AM05+U gives enargite-type copper thiophosphate a calculated band gap of 1.40 eV.
DFT (PBE) gives TaVO5 [Pm] (at 3 GPa) a calculated band gap of 1.03 eV.
PW91 predicts that diamond (carbon) has a calculated band gap of 4.20 eV. When it is measured, the band gap is 5.4 eV (diamond, 300 K).
PBE+D3(BJ) predicts that AlVO2Se2 [P-6m2] (at 6 GPa) has a calculated band gap of 0.00 eV.
PBE0@PBE predicts that GaAlO3 [R32] (R32 order with 75% unlike pairs) has a calculated band gap of 6.59 eV. As measured, GaAlO3 (alloy, R-3c) has a band gap of 6.45 eV (film, XPS energy-loss onset).
DFT (r2SCAN) predicts that In2GaAs2Sb [Cm] (+1.6% biaxial strain in the (100) plane) has a calculated band gap of 0.00 eV.
DFT (PBEsol) predicts that CdZn2O3 [I-4m2] (remark: doubtful: the gap is so narrow that the bands may be crossed or inverted) has a calculated band gap of 0.07 eV.
PBE0@PBE gives 14H-silicon carbide [P3m1] a calculated band gap of 3.36 eV. In the lab, SiC (4H, P63mc) shows a band gap of 3.26 eV (indirect).
DFT (PBE) predicts that CrMoO6 [P4/mmm] (at 5 GPa) has a calculated band gap of 0.00 eV.
DFT (PBE) gives TiO2 [P6222] a calculated band gap of 3.27 eV. Measurements on TiO2 (phase not stated) find a band gap of 3.2 eV (bulk).
HSE06@PBE gives MgLa2O4 [I4/mmm] (+1.6% biaxial strain in the (001) plane) a calculated band gap of 4.30 eV.
DFT (PBEsol) predicts that WSiC2 [P3m1] (P3m1 order with 38% unlike pairs) has a calculated band gap of 0.00 eV.
DFT (r2SCAN) gives CrAl3 [Pm-3m] (on the lattice of CrIr3) a calculated band gap of 0.00 eV.
LDA (VWN) gives lanthanum oxide (La2O3) [Pbcn] a calculated band gap of 3.86 eV. When La2O3 (P-3m1) is measured, the band gap is 5.4 eV (single crystal, optical absorption edge).
HSE06@PBE predicts that ordered LiTa0.5Nb0.5O3 [R-3] has a calculated band gap of 4.73 eV.
GW (G0W0 from PBE) gives ordered Na2AuSb0.5As0.5 [Amm2] a calculated band gap of 0.55 eV.
HSE06@PBE gives ordered Ga0.5Al1.5O3 [R3] a calculated band gap of 6.67 eV. As measured, Ga0.5Al1.5O3 (alloy, R-3c) has a band gap of 7.88 eV (film, XPS energy-loss onset).
GW (G0W0 from PBEsol) gives Ga3AlN4 [P3m1] a calculated band gap of 3.82 eV. When Ga3AlN4 (alloy, P63mc) is measured, the band gap is 3.95 eV (film, 106 nm, 300 K, spectroscopic ellipsometry).
optB88-vdW predicts that Na6SnWO8 [P2] (+2.4% biaxial strain in the (001) plane) has a calculated band gap of 2.40 eV.
HSE06@PBE predicts that ordered Ba0.5Sr0.5F2 [P4/nmm] (+1% biaxial strain in the (001) plane) has a calculated band gap of 8.81 eV.
HSE03 predicts that Te11Se [C2] (+2% biaxial strain in the (001) plane) has a calculated band gap of 0.18 eV.
DFT (PBE) predicts that titanium aluminide (TiAl) [P4/nmm] has a calculated band gap of 0.00 eV. When TiAl (phase not stated) is measured, the band gap is 0 eV (metallic, no gap).
DFT (PBE) gives platinum (Pt) (+1.6% biaxial strain in the (001) plane, other dimensions held) a calculated band gap of 0.00 eV. In the lab, unstrained Pt (Fm-3m) shows a band gap of 0 eV (a metal, no gap).
DFT (PBEsol) predicts that AgCuSnBi [Pmm2] has a calculated band gap of 0.00 eV.